Experiment gives CdTe (P63mc) a band gap of 1.47 eV (film, UV-Vis absorption). With DFT-LDA, we obtain for wurtzite CdTe in P63mc a computed Eg (direct) of 0.703 eV.
With GGA-PBEsol, we obtain for RbLiTa2O6 (rubidium lithium tantalum oxide) in Fm-3m a K0 of 205 GPa.
Calculations on Li2HfMoO6 in R3 (+1.6% biaxial strain in the (0001) plane) with PET-OMat-S (machine-learned potential) yield an energy difference ΔE with respect to the unstrained lattice of 5.055 meV atom⁻¹ and a ⟨σ∥⟩ (tension positive) of 4.295 GPa.
When unstrained TiB (Pnma) is measured, the Debye temperature is 662 K (calorimetric, traces of TiB2, low-temperature specific heat). With MACE-MPA-0 (machine-learned potential), we obtain for cubic TiB in Fm-3m (on the lattice of TiC) a longitudinal acoustic velocity (polycrystalline average) of 10.45 km s⁻¹, an aggregate shear-wave velocity VS of 5.267 km s⁻¹ and an elastic Debye temperature θD of 811.7 K.
With r²SCAN, we obtain for Ge2C in P-3m1 an electronic density of states near the Fermi level (within about 0.2 eV) of 0.148 states/eV per atom.
Calculations on NaLiH2 (sodium lithium hydride) in P4/mmm ((001) biaxial strain, ε = +1%) with HSEsol yield a computed energy gap of 4.6 eV.
Calculations on Pd4GeSn in P-6m2 with rSCAN yield an electronic density of states near the Fermi level (within about 0.2 eV) of 0.444 states/eV per atom.
Measurements on In2O3 (Pbcn) find a = 7.929, b = 5.482, c = 5.59 Å (powder, on the paper's own axes). Measurements on In2O3 (cubic, Ia-3) find a density of 7040 kg/m³. With GGA-PBE, we obtain for In2O3 in Pbcn a lattice parameter a of 8.081 Å, a unit-cell parameter b of 5.589 Å, a c-axis length of 5.681 Å, a calculated density of 7.187 g/cm³, a mean nearest-neighbour distance of 2.169 Å and a smallest separation between any indium atom and another atom of 2.163 Å.
With r2SCAN+SOC, we obtain for the Ag-In compound AgIn in P-3m1 (+3% biaxial (0001) strain at constant perpendicular cell length) (remark: doubtful: the k-mesh, or the interpolation on it, may be too coarse) an electronic density of states near the Fermi level (within about 0.2 eV) of 0.369 states/eV per atom and a Fermi-surface average of vF of 9.472 10⁵ m/s.
With WC, we obtain for ZrW2TiSi4 in Pm an electronic density of states near the Fermi level (within about 0.2 eV) of 0.667 states/eV per atom.
Calculations on Mg5ZnO6 (magnesium zinc oxide) in Cmmm (under 2.5 GPa) with r²SCAN yield a computed energy gap of 3.6 eV.
With PET-OMat-S (machine-learned potential), we obtain for Ti2CN in C2/m (ordered, space group R-3m) a total energy with respect to the C2/m-ordered phase of -0.694 meV atom⁻¹.
Experiment gives unstrained SnO2 (P42/mnm) a = 4.74, c = 3.187 Å (powder, room-temperature XRD). Experiment gives unstrained SnO2 (cassiterite, tetragonal, P42/mnm) a density of 6.992 g/cm³ (X-ray). With GGA-PBEsol, we obtain for rutile SnO2 in P42/mnm (-2% uniaxial strain parallel to [001]) a lattice parameter a of 4.809 Å, a c-axis length of 3.152 Å, a calculated density of 6.866 g/cm³, a mean nearest-neighbour distance of 2.058 Å, a shortest O–neighbor distance in the first coordination shell of 2.058 Å and a maximum first-shell bond length around oxygen of 2.078 Å.
Calculations on an atomically thin sheet of WMoO6 (tungsten molybdenum oxide) with HSE03 yield a computed Eg (direct) of 3.141 eV.
With GGA-PBEsol, we obtain for LiBaP (lithium barium phosphide) in P-62m ((0001) biaxial strain, ε = +2.4%) (remark: without LO-TO splitting) a top zone-centre optical mode of 283 1/cm.
When TiC (Fm-3m) is measured, the volume is 10.13 Å³/atom (diffraction). With GGA-PBEsol, we obtain for cubic TiC a volume of 10 Å^3/atom.